With HSE06@PBE, we obtain for triclinic Mg₃CdZn₂O₆ [P1] a computed energy gap of 3.16 eV.
Calculations on the (11-20) surface of GaAlN2 [P3m1] (6.3 Å film) with PBEsol yield a computed energy gap of 2.26 eV.
Calculations on orthorhombic In₂AlGaAsSb₃ [Amm2] with PBEsol yield a computed energy gap of 0.00 eV.
Calculations on a (100) slab of rutile TiO₂ [P4₂/mnm] (6.9 Å thin film) with HSEsol yield a computed energy gap of 3.71 eV. Experiment gives bulk TiO2 (rutile, P42/mnm) a band gap of 3.0 eV (bulk).
Calculations on a (010) slab of orthorhombic GeSiO₄ [Cmmm] (12.3 Å thin film) with HSE06 yield a computed energy gap of 3.94 eV.
Calculations on monoclinic CsRb₃Ba₄I₁₂ [Pm] with vdW-DF-C09 yield a computed energy gap of 3.90 eV.
With GW (G0W0 from PBE), we obtain for ilmenite-type LiNbO3 [R-3] a computed energy gap of 5.74 eV. When LiNbO3 (R3c) is measured, the optical gap is 3.9 eV (single crystal).
Calculations on the (110) surface of Y2Sc2InN5 [I4/mmm] (9.5 Å film) with PBE yield a computed energy gap of 0.44 eV.
With HSE06, we obtain for a (010) slab of orthorhombic TiPtSi [Pnma] (7.6 Å thin film) a computed energy gap of 0.00 eV.
With PBEsol0, we obtain for orthorhombic Hf₃TiO₈ [Immm] a computed energy gap of 5.00 eV.
Calculations on a (110)-oriented slab of MgAu (~9 Å thick, outermost Mg replaced by Zn) with PBE yield a computed energy gap of 0.00 eV.
With HSE06, we obtain for a 2D sheet of Cr₂SOBr₂ a computed energy gap of 2.39 eV.
Calculations on proustite (Ag₃AsS₃) with HSE06@PBE yield a computed energy gap of 1.67 eV. Measurements on it find an optical gap of 2.01 eV (with the transitions taken as indirect, at an unstated temperature, from a Tauc plot).
Calculations on hexagonal HfNi₃ [P6₃/mmc] with r2SCAN yield a computed energy gap of 0.00 eV.
With HSE06@PBE, we obtain for cubic CsCdCl₃ a computed energy gap of 2.91 eV. As measured, CsCdCl3 (P63/mmc) has an optical gap of 4.75 eV (optical absorption).
Calculations on monoclinic TaNbAs₂ [Cm] with r2SCANh yield a computed energy gap of 0.00 eV.
With LDA, we obtain for a (100) slab of marcasite-type FeSe₂ (4.7 Å thin film) (remark: doubtful) a computed energy gap of 0.00 eV. In experiments on bulk FeSe2 (Pnnm), the band gap is 0.9 eV.
Calculations on monoclinic Hg₃ZnS₃Se [Pm] with PBEsol yield a computed energy gap of 0.00 eV.
Calculations on a sheet of In2Ga2Se3Te [Pm] (2 layers) with HSE06@PBE yield a computed energy gap of 1.61 eV.
Calculations on a sheet of skippenite (Bi2Se2Te) [R-3m] (2 layers) with LDA yield a computed energy gap of 0.60 eV. As measured, bulk Bi2Se2Te (alloy, R-3m) has a band gap of 0.25 eV (ARPES at 10-80 K).
Calculations on CaCu5-type LaCu₅ with RPBE yield a computed energy gap of 0.00 eV. Experiment gives LaCu5 (P6/mmm) a band gap of 0 eV (Haucke compound, a metal, no gap).
With PBEsol, we obtain for a (010) slab of orthorhombic TiTaCoAl₃ [Amm2] (3.7 Å thin film) a computed energy gap of 0.00 eV.
With r2SCAN+rVV10, we obtain for a sheet of SnGePCl [Pmn21] (2 layers) a computed energy gap of 1.16 eV.
With LDA, we obtain for a 2D sheet of BN a computed energy gap of 4.52 eV.